According to LAK, szomolnokite (FeSO4·H2O) (C2/c, no. 15) has an a-axis lattice constant of 7.130 angstrom, a lattice parameter b of 7.507 angstrom, a lattice parameter c of 7.637 angstrom and a β angle of 116.17 °. Experimentally, it has a = 7.086, b = 7.554, c = 7.78 Å (monoclinic kieserite type (alpha), single crystal, 293 K, C2/c setting, single-crystal XRD, on the paper's own axes).
At the GGA-PBE level, 2H-WSe2 shows a volume per atom of 24.4 Å³ per atom. In the lab, WSe2 (P63/mmc) shows a volume of 20.26 Å³/atom (diffraction).
According to revTPSS, Al2ZnO4 spinel (remark: without LO-TO splitting) has a highest-frequency Γ mode without LO–TO splitting of 755 cm⁻¹. As measured, it has a highest zone-centre phonon of 758 cm⁻¹ (single crystal, Raman).
At the HSE06+D3 level, Ta5Ge3 (I4/mcm) shows a heat of formation of -0.59 eV atom⁻¹.
At the B3LYP level, rock-salt RbBr (Fm-3m, no. 225) (after r2SCAN+rVV10 structural relaxation) shows a calculated E_gap of 5.83 eV. Experimentally, it has a band gap of 7.7 eV (single crystal).
According to HSEsol, rhombohedral YCsTe3O8 (R-3, no. 148) has a calculated minimum direct band gap of 4.70 eV.
At the r²SCANh level, SnHf2C MAX phase shows a volume per atom of 17.3 Å³ per atom.
At the rev-vdW-DF2 level, orthorhombic PbCsI2Br (Pnma, no. 62) shows an a-axis lattice constant of 9.043 angstrom, a lattice parameter b of 11.655 angstrom and a lattice parameter c of 8.495 angstrom.
According to revTPSS, CaMg2Bi2 (P-3m1) has a heat of formation of -0.57 eV atom⁻¹.
According to HSEsol, monoclinic W2LuKO8 (C2/c, no. 15) has an a-axis lattice constant of 10.556 angstrom, a lattice parameter b of 10.212 angstrom, a lattice parameter c of 7.398 angstrom and a β angle of 130.85 °. Measurements on it find a = 10.576, b = 10.214, c = 7.487 Å (single crystal, single-crystal X-ray diffraction, on the paper's own axes).
According to HSE, 1T-PtS2 (P-3m1, no. 164) (remark: it relaxed far from the starting structure) has an a-axis lattice constant of 3.528 angstrom and a lattice parameter c of 6.370 angstrom. Experiment gives PtS2 (P-3m1) a = 3.537 Å (CdI2 type).
At the revPBE+D3 level, tetragonal Au2Tm (I4/mmm, no. 139) shows a volume per atom of 19.5 Å³ per atom. Measurements on it find a volume of 19.69 Å³/atom (diffraction).
According to DD-r²SCANH with spin-orbit coupling, claudetite (As2O3) (P21/c, no. 14) (after r2SCAN+rVV10 structural relaxation) has a calculated E_gap of 6.09 eV. When it is measured, the band gap is 4.0 eV (monoclinic).
At the vdW-DF3-opt2 level, LiLuF4 (I41/a) shows a volume per atom of 11.6 Å³ per atom.
At the rVV10 level, rhombohedral Tl3AsSe3 (R3m, no. 160) shows a volume per atom of 30.3 Å³ per atom. Experiment gives Tl3AsSe3 (R3m) a volume of 28.50 Å³/atom (diffraction).
According to LAK, monoclinic TiCl4 (P21/c, no. 14) has a heat of formation of -1.93 eV atom⁻¹.